Computed values

Fe₃OsB₄ [Pm] was studied in PET-OMat-S (machine-learned potential) (remark: without LO-TO splitting), where its highest Γ-point phonon frequency equals 726 1/cm.
Within r2SCAN meta-GGA, tetragonal TiBaO₃ (uniaxial strain ε = +2% along [100]) (remark: without LO-TO splitting) is found to have a highest Γ-point phonon frequency of 541 1/cm. Experiment gives unstrained TiBaO3 (P4mm) a highest zone-centre phonon of 515 cm⁻¹ (single crystal, Raman).
MgCd2ZnS4 [I-4] was studied in DFT (PBE) (remark: without LO-TO splitting), where its highest Γ-point phonon frequency equals 339 1/cm.
Within DFT (PBEsol), a freestanding sheet of MoSeTe (strained +1% along both in-plane axes) (remark: without LO-TO splitting) is found to have a highest Γ-point phonon frequency of 324 1/cm.
SiO₂ [P6₃22] (external pressure of 6 GPa) was studied in non-SCC DFTB (tight binding) (remark: without LO-TO splitting), where its highest Γ-point phonon frequency equals 1302 1/cm. As measured, SiO2 (P42/mnm) at ambient pressure has a highest zone-centre phonon of 966.2 cm⁻¹ (Raman).
Ge₇Si [P3m1] (uniaxial strain ε = -1.5% along [112̄0]) was studied in GFN1-xTB (tight binding) (remark: without LO-TO splitting), where its highest Γ-point phonon frequency equals 322 1/cm.
Within EAM (force field), PdAg3 [I4/mmm] (-1.5% uniaxial strain along [001]) (remark: without LO-TO splitting) is found to have a highest Γ-point phonon frequency of 189 1/cm.
Within DFT (PBEsol), Ga₂InAs₃ [P3m1] (+0.8% biaxial strain parallel to (101̄0)) (remark: without LO-TO splitting) is found to have a highest Γ-point phonon frequency of 250 1/cm.
Within CHGNet 0.3.0 (machine-learned potential), NbTiHf₂O₈ [Cm] (remark: without LO-TO splitting) is found to have a highest Γ-point phonon frequency of 729 1/cm.
Within DFT-LDA, C11b NbSi2 [I4/mmm] (+1% biaxial strain in the (001) plane) (remark: without LO-TO splitting) is found to have a highest Γ-point phonon frequency of 337 1/cm.
TiZr₂HfO₈ [C222] (uniaxial strain ε = -1.6% along [001]) was studied in DFT (PBEsol) (remark: without LO-TO splitting), where its highest Γ-point phonon frequency equals 814 1/cm.
Cu₂Ba₂PSb [P6̄m2] was studied in PET-OMAD-S (machine-learned potential) (remark: without LO-TO splitting), where its highest Γ-point phonon frequency equals 215 1/cm.
RbLaS2 [R-3m] was studied in r2SCAN meta-GGA (remark: without LO-TO splitting), where its highest Γ-point phonon frequency equals 242 1/cm.
TiHfN₂ [P6̄m2] was studied in PET-OMAD-S (machine-learned potential) (remark: without LO-TO splitting), where its highest Γ-point phonon frequency equals 680 1/cm.
VZrSi₂ [Cmmm] was studied in PET-OMat-S (machine-learned potential) (remark: without LO-TO splitting), where its highest Γ-point phonon frequency equals 371 1/cm.
Al₂GaIn₃Sb₆ [P4̄m2] (-1% biaxial strain parallel to (001)) was studied in DFT (PBEsol) (remark: without LO-TO splitting), where its highest Γ-point phonon frequency equals 320 1/cm.
TaC [P63/mmc] was studied in rev-vdW-DF2 (remark: without LO-TO splitting), where its highest Γ-point phonon frequency equals 702 1/cm.
Sr2CuWSe6 [Fm-3m] was studied in PET-OMAD-S (machine-learned potential) (remark: without LO-TO splitting), where its highest Γ-point phonon frequency equals 268 1/cm.
Ti₂ZnNiO₆ [R3] was studied in rigid-ion Morse (force field) (remark: without LO-TO splitting), where its highest Γ-point phonon frequency equals 801 1/cm.
Within MACE-MPA-0 (machine-learned potential), AgBa₂Sb [Fm3̄m] (+1% biaxial strain parallel to (110)) (remark: without LO-TO splitting) is found to have a highest Γ-point phonon frequency of 90 1/cm.
V₃NbO₈ [Immm] was studied in PET-OMat-S (machine-learned potential) (remark: without LO-TO splitting), where its highest Γ-point phonon frequency equals 799 1/cm.
Within r2SCAN+rVV10, PbSe [Cmcm] (+2.4% uniaxial strain along [100]) (remark: without LO-TO splitting) is found to have a highest Γ-point phonon frequency of 147 1/cm.
Within GFN1-xTB (tight binding), wurtzite GaN [P63mc] (+1.5% uniaxial strain along [11-20]) (remark: without LO-TO splitting) is found to have a highest Γ-point phonon frequency of 459 1/cm. When unstrained GaN (P63mc) is measured, the highest zone-centre phonon is 692 cm⁻¹ (300 K, inelastic x-ray scattering).
AlYN₂ [P3m1] was studied in SevenNet-0 (machine-learned potential) (remark: without LO-TO splitting), where its highest Γ-point phonon frequency equals 667 1/cm.